DFT results

1. FeCoPtNi (R3m): DFT-HSE06 density of states within about 0.2 eV of the Fermi level 0.293 states/eV per atom, spin polarisation near the Fermi level -16.58 %, largest spin moment on one atom 3.316 μB
2. TiCoGe (P6_3mc), (10-10) surface, 10.3 Å film: DFT (LDA) density of states within about 0.2 eV of the Fermi level 1.065 states/eV per atom
3. Li2ZnSi (P6_3/mmc), (0001) surface, 8.1 Å film: MS-PBEl density of states within about 0.2 eV of the Fermi level 0.105 states/eV per atom
4. SrMnSb2 (P4/nmm): mBEEF (remark: not the ground state) density of states within about 0.2 eV of the Fermi level 0.575 states/eV per atom, spin polarisation near the Fermi level -15.29 %, largest spin moment on one atom 3.899 μB; vs experimental value: SrMnSb2 (orthorhombic Pnma): ordered moment 3.8 μB (for Mn, neutron diffraction)
5. Cs2BiF6 (Fm-3m), (111) surface, 5.4 Å film: DFT-HSE06 (remark: doubtful: the average over energy may be far from the value at the Fermi level itself, and can even change the other way) density of states within about 0.2 eV of the Fermi level 0.518 states/eV per atom
6. YNbN2 (Pnma), (010) surface, 6.5 Å film: DFT-r2SCAN density of states within about 0.2 eV of the Fermi level 0.466 states/eV per atom
7. MgZrNi2 (Amm2): DFT-r2SCAN density of states within about 0.2 eV of the Fermi level 0.653 states/eV per atom, mean Fermi velocity 3.284 10⁵ m/s
8. L12 UIr3, (111) surface, 4.6 Å film: DFT-HSE06 density of states within about 0.2 eV of the Fermi level 1.064 states/eV per atom
9. ScMo2Al4 (I4/mmm), (101) surface, 12.3 Å film: DFT (LDA) density of states within about 0.2 eV of the Fermi level 0.532 states/eV per atom
10. zirconium monogermanide (Cmcm), (010) surface, 5.0 Å film: GAM density of states within about 0.2 eV of the Fermi level 0.521 states/eV per atom
11. Ta3Nb4Mn (P4/mmm): DFT-PBEsol density of states within about 0.2 eV of the Fermi level 1.030 states/eV per atom
12. Ti2NbIn (Cmcm): r2SCAN+SOC density of states within about 0.2 eV of the Fermi level 0.950 states/eV per atom
13. Sr5AgZn4 (P4/mmm), (101) surface, 7.5 Å film: HISS density of states within about 0.2 eV of the Fermi level 0.678 states/eV per atom
14. Nb5Ru6Pd (Immm), (001) surface, 12.7 Å film: DFT-r2SCAN density of states within about 0.2 eV of the Fermi level 0.714 states/eV per atom
15. ZrPtCuAl (F-43m), (110) surface, 4.5 Å film: DFT-PBEsol density of states within about 0.2 eV of the Fermi level 0.628 states/eV per atom
16. La2InGe (Amm2), (010) surface, 9.2 Å film: HSEsol density of states within about 0.2 eV of the Fermi level 0.814 states/eV per atom
17. TiCoPtGa, (100) film, about 10 Å thick, with In for the outermost Ga: BEEF-vdW density of states within about 0.2 eV of the Fermi level 0.701 states/eV per atom
18. ScW (P4/nmm), (110) surface, 9.1 Å film: DFT-HSE06 density of states within about 0.2 eV of the Fermi level 0.624 states/eV per atom
19. RhNi3, (100) surface slab, about 8 Å thick ({0001} on the underlying hexagonal axes), with Fe for the outermost Ni: DFT-PBEsol density of states within about 0.2 eV of the Fermi level 1.200 states/eV per atom, spin polarisation near the Fermi level -21.84 %, largest spin moment on one atom 2.755 μB
20. HfTa2N (P4/nmm): SOGGA density of states within about 0.2 eV of the Fermi level 0.659 states/eV per atom
21. Zr2Ir6B (Fm-3m), (111) surface, 4.6 Å film: r2SCAN+SOC density of states within about 0.2 eV of the Fermi level 0.670 states/eV per atom
22. BaSrPd2P2 (P-3m1): mBEEF density of states within about 0.2 eV of the Fermi level 0.542 states/eV per atom
23. Sc3RhCu2 (P-3m1), (10-10) surface, 11.8 Å film: DFT-r2SCAN density of states within about 0.2 eV of the Fermi level 0.693 states/eV per atom
24. Hf2PSe2 (R-3m), isolated sheet, 2 layers: DFT-r2SCAN density of states within about 0.2 eV of the Fermi level 0.295 states/eV per atom